sylvite (potassium chloride) was studied in HSE06@PBE, where its theoretical minimum vertical band gap equals 6.548 eV. Measurements on KCl (Fm-3m) find a band gap of 8.7 eV.

Within DFT-PBEsol, In2Te3 (indium(III) telluride) (space group I4_1md) is found to have a volume of 40.1 Å³/atom. In the lab, In2Te3 (F-43m) shows a volume of 35.18 Å³/atom (diffraction).

Sc2InS (space group R-3m) was studied in DFT-HSE06, where its volume equals 20.8 Å³/atom.

Cu2AuTe6 (space group P-31m) was studied in PET-OMat-S (machine-learned potential) (remark: without LO-TO splitting), where its highest-frequency Γ mode without LO–TO splitting equals 150 cm^-1.

Within DFT-PBEsol, LiYbAg2Sb2 (space group P-3m1) (biaxially strained by -1.5% in the (0001) plane) is found to have a volume of 21.0 Å³/atom.

Within DFT-PBEsol, HgGa4P4Te (space group R3m) is found to have a volume of 22.4 Å³/atom.

Within DFT-HSE06, wollastonite-type calcium metagermanate (biaxially strained by +1.6% in the (001) plane) is found to have a theoretical energy band gap of 5.26 eV.

Within DFT-r2SCAN, MgZr8 (space group P6/mmm) is found to have a volume of 22.7 Å³/atom.

Within DFT-r2SCAN, Ti4B2SnPb (space group P2/m) is found to have a density of states within about 0.2 eV of the Fermi energy of 0.340 states/eV per atom.

FeAg2 (space group Pnma) was studied in DFT (LDA) (remark: doubtful: it includes the strain energy of another functional's geometry), where its heat of formation equals 0.31 eV per atom.

MgMnRh2 (space group Fm-3m) was studied in DFT (LDA) (remark: not the ground state; doubtful: it includes the strain energy of another functional's geometry), where its heat of formation equals -0.16 eV per atom.

Within DFT-PBEsol, In2Ga2STe5 (space group Cm) is found to have a density of states within about 0.2 eV of the Fermi energy of 0.066 states/eV per atom.